First-principles data

ilmenite-type magnesium metastannate [No. 148]
functional: PET-OMat-S (machine-learned potential)
bulk modulus: 139 GPa

orthorhombic ordered AlAs$_{0.5}$Sb$_{0.5}$ [No. 31], -3% uniaxial strain along [010]
functional: DFT-PBEsol
remark: doubtful
mean electronic relative permittivity: 11.12
long-wavelength refractive index (mean over directions): 3.335

cubic perovskite potassium manganese fluoride [No. 221]
functional: SevenNet-0 (machine-learned potential)
volume: 15.5 Å³/atom
observed: volume 14.65 Å³/atom (293 K, diffraction)

orthorhombic HfWCN [No. 31]
functional: DFT (LDA)
volume: 10.8 Å³/atom

ScTiN2 [P3m1]
functional: DFT-PBEsol
volume: 10.1 Å³/atom

tetragonal Sr$_2$NbZrO$_6$ [No. 123]
functional: DFT-PBE
density of states within about 0.2 eV of the Fermi level: 0.225 states/eV per atom

CuPt-ordered InP$_{0.5}$As$_{0.5}$ [No. 160]
functional: DFT-PBEsol
lattice constant a: 4.230 Å
lattice constant c: 20.75 Å
density: 5.199 g/cm³
mean distance to the nearest neighbour: 2.570 Å

enargite-type copper thiophosphate
functional: DFT-r2SCAN
volume: 17.1 Å³/atom
observed: volume 17.52 Å³/atom (diffraction)

PbBrI [R3m], +2.4% biaxial strain in the (0001) plane
functional: DFT (LDA)
theoretical band gap: 2.19 eV

hexagonal Mg$_2$Pt [No. 180], +2% biaxial strain in the (10-10) plane, other dimensions held
functional: PET-OMat-S (machine-learned potential)
energy relative to the unstrained cell: 7.924 meV/atom
mean in-plane stress, positive in tension: 3.176 GPa

TiBiRu2O6 [R3]
functional: LAK
density of states within about 0.2 eV of the Fermi level: 0.723 states/eV per atom

tetragonal Zr$_2$Rh [No. 140], -1.5% biaxial strain in the (001) plane
functional: LAK
density of states within about 0.2 eV of the Fermi level: 1.146 states/eV per atom

In6Ga6TeS2Se9 [P31m], +2.4% biaxial strain in the (0001) plane
functional: PBE+D3(BJ)
remark: doubtful: the gap is so narrow that the bands may be crossed or inverted
theoretical band gap: 0.11 eV

orthorhombic Ga$_2$AlPAs$_2$ [No. 44], +1% biaxial strain in the (001) plane
functional: PET-OMat-S (machine-learned potential)
energy relative to the unstrained cell: 1.542 meV/atom
mean in-plane stress, positive in tension: 1.074 GPa

Mg3Zn4O7 [Cm], Cm order with 48% unlike pairs
functional: DFT-r2SCAN
volume: 11.8 Å³/atom

WC-type tantalum nitride
functional: revTPSS
energy of formation: -1.21 eV/atom
observed: TaN (phase not stated): formation enthalpy -58.2 kcal/mol (298 K)

monoclinic ordered SnS$_{0.6}$Se$_{1.4}$ [No. 8]
functional: PET-OMAD-S+D3(BJ) (machine-learned potential)
lowest optical phonon at the zone centre (negative if imaginary): 41.89 cm⁻¹

monoclinic FeSbS$_4$ [No. 8], +6.75% shear strain between [010] and [001]
functional: PBE+D3(BJ)
net moment: 0.00 μB/atom

tetragonal zirconia [No. 137], at 7.5 GPa
functional: DFT-PBEsol
lattice constant a: 3.552 Å
lattice constant c: 5.089 Å
density: 6.374 g/cm³
mean distance to the nearest neighbour: 2.076 Å
shortest distance from Zr to another atom: 2.076 Å
observed: ZrO2 (tetragonal, P42/nmc) at ambient pressure: a = 5.11 Å (face-centred fluorite-type cell), density 6.1 g/cm³ (high-temperature form)

CaPbTi2O6 [Pmm2]
functional: DFT-r2SCAN
remark: doubtful
mean electron mass: 0.93 m_e

monoclinic cesium strontium bromide [No. 8]
functional: WC
mean electron mass: 0.36 m_e

monoclinic GeSiN$_2$O [No. 4], -2.4% biaxial strain in the (001) plane
functional: DFT-PBE
hole mass (harmonic mean over directions): 1.756 m_e
energy relative to the unstrained cell: 11.58 meV/atom
mean in-plane stress, positive in tension: -5.909 GPa

hexagonal niobium phosphide [No. 187]
functional: DFT-PBE
energy of formation: -1.03 eV/atom

Ba$_2$CuTlO$_5$ (Tl-1201), +1% biaxial strain in the (001) plane
functional: DFT-PBE
energy relative to the unstrained cell: 1.407 meV/atom
mean in-plane stress, positive in tension: 1.367 GPa

monoclinic Ga$_3$AlP$_3$As [No. 8], +1.5% biaxial strain in the (001) plane
functional: DFT (LDA)
hole mass (harmonic mean over directions): 0.199 m_e
energy relative to the unstrained cell: 4.563 meV/atom
mean in-plane stress, positive in tension: 2.334 GPa

monoclinic ScGa$_2$In$_3$N$_6$ [No. 12], +1% uniaxial strain along [001]
functional: mBJ
hole mass (harmonic mean over directions): 0.695 m_e

tetragonal Mg$_2$Al$_5$ [No. 139], +2.4% uniaxial strain along [110], other dimensions held
functional: MEAM (force field)
energy relative to the unstrained cell: 2.714 meV/atom
uniaxial stress, positive in tension: 1.936 GPa

hexagonal silica [No. 181], -2.4% biaxial strain in the (11-20) plane
functional: DFT-PBEsol
lattice constant a: 5.022 Å
lattice constant c: 5.426 Å
density: 2.467 g/cm³
mean distance to the nearest neighbour: 1.606 Å
shortest distance from O to its first shell of neighbours: 1.604 Å
longest distance from O to its first shell of neighbours: 1.613 Å
observed: unstrained SiO2 (high quartz, P6222): a = 4.999, c = 5.457 Å; unstrained SiO2 (β-quartz, P6222): density 2.53 g/cm³ (high-temperature phase)

tetragonal LaAgTi$_2$O$_6$ [No. 123]
functional: DFT-PBE
elastic constant C33: 298.6 GPa
elastic constant C44: 65.21 GPa
Poisson's ratio (Hill average): 0.310
longitudinal speed of sound in a polycrystal: 6.904 km/s
transverse speed of sound in a polycrystal: 3.621 km/s
elastic Debye temperature: 527.0 K

trigonal ordered W$_{0.25}$Mo$_{0.75}$N [No. 164]
functional: DFT-r2SCAN
density of states within about 0.2 eV of the Fermi level: 0.415 states/eV per atom

Mg2TiSiO6 [R3]
functional: DFT-r2SCAN
hole mass (harmonic mean over directions): 1.625 m_e

trigonal AuIn$_2$Sb$_2$ [No. 164], at 1 GPa
functional: DFT-PBE
remark: doubtful: the cells may differ in a second way, such as a distortion that only some of them made, so their differences needn't come from the stated change
volume: 25.1 Å³/atom